Simulation summary

At the DFT (r2SCAN) level, hexagonal HfCuGe [P6$_{3}$/mmc, no. 194] shows a lowest zone-center optical phonon frequency (negative if imaginary) of 71.04 1/cm.
At the DFT-PBEsol level, tetragonal VAg [P4/nmm, no. 129] (at p = 16 GPa) (remark: without LO-TO splitting) shows a highest Γ-point phonon frequency of 295 1/cm.
At the WC level, hexagonal V$_{4}$ZnCuC$_{2}$ [P-6m2, no. 187] shows a formation energy per atom of -0.3 eV atom⁻¹.
At the CHGNet 0.3.0+D3(BJ) (machine-learned potential) level, rhombohedral KLu$_{2}$FeO$_{6}$ [R-3, no. 148] shows an arithmetic mean of the Voigt and Reuss shear moduli of 33.31 GPa, a Young's modulus E in the Hill approximation of 87.40 GPa, a c$_{11}$ of 148.1 GPa, a c$_{12}$ of 68.62 GPa, a c$_{13}$ of 34.36 GPa and a c$_{33}$ of 132.7 GPa.
Experiment gives unstrained ZnGeP2 (I-42d) a highest zone-centre phonon of 399 cm⁻¹ (optical phonon spectroscopy). At the DFT-PBEsol level, chalcopyrite ZnGeP2 [I-42d] (+2.25% shear strain between [100] and [001]) (remark: without LO-TO splitting) shows a highest Γ-point phonon frequency of 387 1/cm.
At the DFT (r2SCAN) level, TiVC2 [P4/mmm] shows a bulk modulus of 288 GPa.
According to DFT (r2SCAN), TiNiSi4 [R-3m] has a density of states within about 0.2 eV of the Fermi energy of 0.324 states/eV per atom.
According to DFT (LDA), monoclinic Y$_{2}$ScIn$_{3}$Se$_{6}$ [C2/m, no. 12] (remark: doubtful: it includes the strain energy of another functional's geometry) has an enthalpy of mixing ΔH$_{mix}$ from the R-3m end members ScInSe$_{2}$ and YInSe$_{2}$ of 5.019 meV atom⁻¹.